- monoclinic W$_2$ZrMoC$_4$ in P2/m: GGA-PBEsol volume 10.7 Å3/atom
- rhombohedral MgSnCd$_3$Se$_5$ in R3m: r²SCAN volume 23.4 Å3/atom
- hexagonal InB$_2$N$_3$ in P6$_3$/m, pressure: 3 GPa: rVV10 volume 10.8 Å3/atom
- CdTiO3 in Pnma: r²SCAN volume 11.0 Å3/atom; vs observed: CdTiO3 (Pna21): volume = 11.03 Å³/atom (diffraction)
- monoclinic Al$_2$Ru$_2$Nd$_2$C in C2/m: PET-OMat-S (machine-learned potential) volume 19.5 Å3/atom
- hexagonal SnTi$_2$ in P6$_3$/mmc, under uniaxial strain of -1.5% in the [11-20] direction: r²SCAN volume 18.0 Å3/atom; vs observed: unstrained SnTi2 (P63/mmc): volume = 17.81 Å³/atom (diffraction)
- orthorhombic Sn$_3$CuAgPd$_7$ in Imm2: r²SCAN volume 16.1 Å3/atom
- rhombohedral Al$_7$Pd$_2$Y$_3$ in R-3m, under uniaxial strain of -1% in the [0001] direction: r²SCAN volume 18.7 Å3/atom
- monoclinic C$_8$H$_{12}$ in C2/c: PET-MAD-S 1.6+D3(BJ) (machine-learned potential) volume 8.0 Å3/atom; vs observed: volume = 7.89 Å³/atom (133 K, diffraction)
- cubic AlFeRuCr in F-43m: GGA-PBEsol volume 12.0 Å3/atom
- hexagonal ZnS (zinc monosulfide) in P6$_3$mc, under biaxial strain of +2% in the (0001) plane: r²SCAN volume 20.1 Å3/atom; vs observed: unstrained ZnS (4-layer polytype, P63mc): volume = 19.81 Å³/atom (diffraction)
- rhombohedral Bi$_3$S$_4$ in R-3m, under biaxial strain of -1.6% in the (0001) plane: LDA volume 24.5 Å3/atom